{"compound": "orthorhombic Sc5Ag2Si8", "space_group": "Imm2", "method": "DFT (r2SCAN)", "theoretical bandgap energy [eV]": 0.00}
{"compound": "hexagonal Ti5Ga3O", "space_group": "P63/mcm", "method": "DFT (PBEsol)", "heat of formation [eV atom⁻¹]": -1.04}
{"compound": "trigonal InSbSe", "space_group": "P-3m1", "method": "r2SCAN+rVV10", "mean atomic volume [Å³ per atom]": 31.5}
{"compound": "tetragonal Ga4GeSb2S", "space_group": "I-42m", "method": "r2SCAN's bands fitted to HSE06's (with spin-orbit coupling)", "band gap used in the calculation (HSE06 with spin-orbit coupling) [eV]": 0.64}
{"compound": "orthorhombic SrV3O7", "space_group": "Pmmn", "method": "DFT (r2SCAN)", "shear modulus μ [GPa]": 25, "elastic modulus [GPa]": 65}
{"compound": "BaMo4O8(PO4)2", "space_group": "I-42m", "expt.": "volume 13.55 Å³/atom (diffraction)", "method": "r2SCAN+U", "mean atomic volume [Å³ per atom]": 13.7}
{"compound": "monoclinic Ba5GeBr5", "space_group": "C2/m", "method": "DFT (r2SCAN)", "charge-current spin polarization P_j (majority spin positive) [%]": 0.00, "lowest plasma frequency ω_p along any direction [eV]": 1.65, "max. eigenvalue of the ω_p tensor [eV]": 2.20, "resistivity scaling figure of merit ρ_0 × λ [10⁻¹⁶ Ω m²]": 57.3, "ρλ along the best axis [10⁻¹⁶ Ω m²]": 45.7, "ρλ along the worst axis [10⁻¹⁶ Ω m²]": 73.0}
{"compound": "orthorhombic BaCu", "space_group": "Cmcm", "method": "r2SCAN+rVV10", "crystallographic density D_x [g/cc]": 5.13, "ΔE vs. competing phases [meV atom⁻¹]": 51, "cohesive energy of the solid [eV atom⁻¹]": 3.14, "DOS at E_F [per eV per atom]": 0.65}
{"compound": "stannite Cu2ZnSiTe4", "space_group": "I-42m", "system": "gap: G0W0, wavelength: 248, thickness: 500", "method": "DFT (r2SCAN)", "theoretical Kane parameter E_p for the transition across the lowest direct bandgap [eV]": 2.98}
{"compound": "monoclinic ZnMnSi2O6", "space_group": "C2/c", "method": "HSE06, on the structure from r2SCAN", "high-frequency relative permittivity": 2.93}
{"compound": "cubic ScMg2Zn", "space_group": "F-43m", "method": "DFT (r2SCAN)", "crystallographic density D_x [g/cc]": 3.37, "ΔE vs. competing phases [meV atom⁻¹]": 61, "cohesive energy of the solid [eV atom⁻¹]": 2.37, "DOS at E_F [per eV per atom]": 0.42}
{"compound": "cubic V3InN", "space_group": "Pm-3m", "method": "DFT (r2SCAN)", "compression modulus [GPa]": 138}
{"compound": "cubic Co3Sn7", "space_group": "Im-3m", "system": "(1 1 1) face, NSP calculation", "method": "DFT (r2SCAN)", "γ_surf [J/m²]": 0.64}
{"compound": "rocksalt YS", "method": "r2SCAN, from the optical spectrum", "ω_p,intra [eV]": 6.89}
{"compound": "monoclinic CuMgV2O7", "space_group": "P2/c", "method": "r2SCAN+U", "crystallographic density D_x [g/cc]": 3.69, "ΔE vs. competing phases [meV atom⁻¹]": 11}
{"compound": "MgTiPt2", "space_group": "P4/mmm", "method": "DFT (r2SCAN)", "shear modulus μ [GPa]": 85, "elastic modulus [GPa]": 216}
{"compound": "rhombohedral Mg3WO6", "space_group": "R-3", "method": "r2SCAN with the gap of HSE06, with independent particles", "maximum principal index of refraction at λ = 450 nm": 2.08}
{"compound": "tetragonal ordered CdGe0.5Si0.5P2", "space_group": "I-4", "system": "temperature: 300", "method": "Boltzmann equation in PET-MAD, on a structure that the potential relaxed and DFT didn't", "proportion of lattice thermal conductivity due to interband phonon tunnelling at 300 K (Boltzmann transport, machine-learned interatomic potential) [%]": 1.00, "τ_4ph⁻¹/τ_tot⁻¹ for heat-carrying phonons at T = 300 K (machine-learned potential, Boltzmann equation) [%]": 7.0, "phonon mean free path at which the normalized cumulative κ_L reaches 0.5 (BTE with an MLFF, T = 300 K) [nm]": 367.3, "aa component of the lattice thermal conductivity tensor at 300 K (phonon Boltzmann equation, ML interatomic potential) [W m⁻¹ K⁻¹]": 11.27, "κ_L along b at 300 K (BTE, MLIP) [W m⁻¹ K⁻¹]": 11.27, "κ_L along c at 300 K (MLIP-BTE) [W m⁻¹ K⁻¹]": 11.31}
{"compound": "trigonal ScTe2", "space_group": "P-3m1", "system": "temperature: 300, mass of: Sc, mass: 200.0", "method": "Boltzmann equation in r2SCAN+rVV10, with Sc's mass set to 200", "r²SCAN BTE mode-averaged phonon linewidth normalized by frequency at 300 K with mass substitution on one element [%]": 1.31, "relative coherence contribution to the lattice thermal conductivity at 300 K (BTE, r2SCAN, one element's mass changed) [%]": 0.73, "relative weight of four-phonon processes in the scattering of heat-conducting phonons at 300 K after changing the mass of one atomic species (r2SCAN Boltzmann transport) [%]": 7.1, "Λ_50 at 300 K (phonon BTE, r2SCAN, mass of one element changed) [nm]": 36.5}
{"compound": "monoclinic Mn3In2Cl8", "space_group": "C2/m", "method": "hybrid DFT (HSE06)", "theoretical bandgap energy [eV]": 4.20}
{"compound": "monoclinic CaFeTeO6", "space_group": "C2", "method": "r2SCAN+U", "remark": "the magnetic order is undecided", "magnetic moment [μB per atom]": 0.44}
{"compound": "CoAs2O6", "space_group": "P-31m", "system": "start: r²SCAN", "method": "spin-polarised G0W0@r2SCAN", "energy separation from the CBM up to the lowest empty d state in one-shot GW on r2SCAN [eV]": 0.00}
{"compound": "triclinic ordered GeTe0.25S0.75", "space_group": "P-1", "method": "an optimally tuned hybrid (PBE-based, with a spin-orbit correction)", "theoretical band gap indirectness (E_dir − E_g) from the optimally tuned hybrid [eV]": 0.11}
{"compound": "cubic ordered In0.25Al0.75P", "space_group": "P-43m", "method": "an optimally tuned hybrid (PBE-based)", "tuned short-range Fock exchange fraction α [%]": 25.3, "WF spread Ω for the orbital used to tune the hybrid [Å²]": 3.26}
{"compound": "L12 TaRh3", "space_group": "Pm-3m", "method": "the Boltzmann equation for a metal (on r2SCAN's electron-phonon coupling, with PBEsol's spin-orbit correction)", "r2SCAN electron mean free path at 300 K, including any spin-orbit correction [nm]": 13.3, "ρ_ph(300 K) from r2SCAN with any SOC correction [micro-ohm cm]": 8.78, "ρ(300 K) for 8 nm × 8 nm wire (r2SCAN, SOC-corrected where applicable) [micro-ohm cm]": 21.2, "τ_Drude (300 K, r2SCAN, SOC-corrected where applicable) [fs]": 18.1, "resistivity along the most resistive direction divided by that along the least resistive (r²SCAN, any spin-orbit correction included)": 1.00, "r2SCAN electron-phonon resistivity at 300 K in the lowest-resistivity direction, including any SOC correction [micro-ohm cm]": 8.78}
{"compound": "zincblende Ge0.5Si0.5", "space_group": "F-43m", "system": "temperature: 600, bands: hse06, doping: 19", "method": "Boltzmann transport at a constant relaxation time (r2SCAN's bands fitted to HSE06's, with spin-orbit coupling)", "S (p = 10¹⁹ cm⁻³, T = 600 K, constant τ) [μV/K]": 353, "hole conductivity effective mass at 600 K and a carrier concentration of 10¹⁹ cm⁻³ [m_0]": 0.34, "complexity factor at 600 K under 10¹⁹ cm⁻³ hole doping": 3.5, "(S²σ)_max for hole doping (CRTA, τ = 10 fs, T = 600 K) [μW/(cm K²)]": 33.0, "maximum p-type power factor along the best axis at 600 K (τ = 10 fs) [μW/(cm K²)]": 33.0, "thermoelectric power factor (PF) anisotropy ratio, best/worst axis, with hole doping optimised for the best axis (T = 600 K)": 1.0}
{"compound": "rhombohedral Nd3PS3", "space_group": "R3c", "system": "NSP calculation", "method": "DFT (r2SCAN)", "shear modulus μ [GPa]": 45.9, "elastic modulus [GPa]": 115}
{"compound": "KTlBi", "space_group": "C2/m", "method": "the Boltzmann equation for a metal (r2SCAN, scaled by Ziman's formula, with PBEsol's spin-orbit correction)", "ρ_ph(77 K) from Ziman's formula (r2SCAN, with any SOC correction) [micro-ohm cm]": 55.89}
{"compound": "orthorhombic Ti3VC4", "space_group": "Cmmm", "method": "DFT (r2SCAN)", "heat of formation [eV atom⁻¹]": -0.87}
{"compound": "orthorhombic Hf2ZrN", "space_group": "Immm", "method": "DFT (r2SCAN)", "mean atomic volume [Å³ per atom]": 17.7}
{"compound": "monoclinic MgBe2S3", "space_group": "Cc", "method": "hybrid DFT (HSE06)", "heat of formation [eV atom⁻¹]": -1.26}
{"compound": "chalcopyrite ZnSiAs2", "system": "temperature: 300, grain: 20", "expt.": "thermal conductivity 14 W/(m K) (300 K)", "method": "DFT (PBEsol)", "lattice thermal conductivity κ_l parallel to c at T = 300 K from Boltzmann transport calculations with the PBEsol functional [W m⁻¹ K⁻¹]": 17.44}